Computed values

Compound  Space group  System  measured  Theory  Remark  Calculated band-gap energy [eV]
Pt10NiPd  C2/m  -  -  HSE06  -  0.00
Mo$_3$MnGa$_2$C$_2$ (molybdenum manganese gallium carbide)  P3m1  -  -  PBEsol+DMFT  -  0.00
PdSn$_3$P$_4$ (palladium tin phosphide)  I$\bar{4}$2m  -  -  PBEsol  -  0.00
C$_{18}$H$_{14}$N$_2$O$_2$S$_2$  P2$_1$/c  -  optical gap = 2.46 eV (diffuse reflectance)  DD-r2SCANH  -  3.55
rubidium tetrafluoromanganate(II) (Rb$_2$MnF$_4$)  I4/mmm  -  -  r2SCAN0  -  5.25
Ga2AsSb  R3m  -  GaAs0.5Sb0.5 (alloy, F-43m): band gap = 0.81 eV  PBEsol  -  0.00
BiInCs2I6  R3  under +2.25% shear between [1-100] and [0001]  -  HSE06  doubtful: the cells may differ in a second way, such as a distortion that only some of them made, so their differences needn't come from the stated change  0.78
copper aluminum diselenide (CuAlSe$_2$)  Fdd2  -  CuAlSe2 (chalcopyrite, I-42d): band gap = 2.71 eV  TASK  -  2.28
CeCs2Br6  P-3m1  constrained to the Cs2CeCl6 lattice  -  PBEsol  -  1.25
chalcopyrite zinc tin arsenide  I$\bar{4}$2d  under biaxial strain of +1.5% in the (001) plane  unstrained ZnSnAs2 (I-42d): band gap = 0.7 eV (polycrystal, thermal gap from Arrhenius slope of high-temperature conductivity)  HSE06  -  0.53
zirconium monosulfide (ZrS)  P4/nmm  +1% uniaxial deformation along [100]  unstrained ZrS (NaCl type, Fm-3m): band gap = 0 eV (a metal, no gap)  vdW-DF3-opt1  -  0.00
CdCu$_4$S$_5$ (cadmium copper sulfide)  I$\bar{4}$  -  -  PBEsol+DMFT  -  0.00
CaCu$_6$As$_2$ (calcium copper arsenide)  P4/mmm  -  -  HSE06  -  0.00
Ba$_6$Bi$_3$N$_2$ (barium bismuth nitride)  I4/mmm  +2% uniaxial deformation along [110]  -  HSE06  doubtful: it relaxed to a cell whose proportions differ from the given one's by over 8%  0.00
MgSiO3 post-perovskite  Cmcm  +1.2% uniaxial strain along [100]  unstrained MgSiO3 (enstatite, Pbca): band gap = 8.8 eV (300 K, normal-incidence specular reflectance)  PBEsol  -  4.78
SrBaGe$_4$O$_6$  Amm2  -  -  HSE06  -  2.01
Pt-In-Pb compound PtInPb  P4/nmm  -  -  HSE06  -  0.00
Al$_3$Ga$_3$P$_4$Sb$_2$  P3m1  constrained to the Ga$_3$Al$_3$P$_4$As$_2$ lattice  -  HSE06  -  0.75
Ag$_3$InGa$_2$Se$_6$ (silver indium gallium selenide)  C2/m  -  -  r2SCAN  -  0.00
Zr2MnZn  P4/mmm  at 7.5 GPa  -  PBEsol+SOC  -  0.00
HgCd4SSe4  R3m  on the lattice of HgZn4SSe4  -  r2SCAN  -  0.77
Ca-La-Sn compound CaLaSn$_4$  F$\bar{4}$3m  -  -  r2SCAN+SOC  -  0.00
Pd$_8$Te (palladium telluride)  I4/mmm  +2.25% uniaxial deformation along [110]  -  PBEsol  -  0.00
V2ReS4Se2  P3m1  -  -  HSE06+D3(BJ)  -  0.00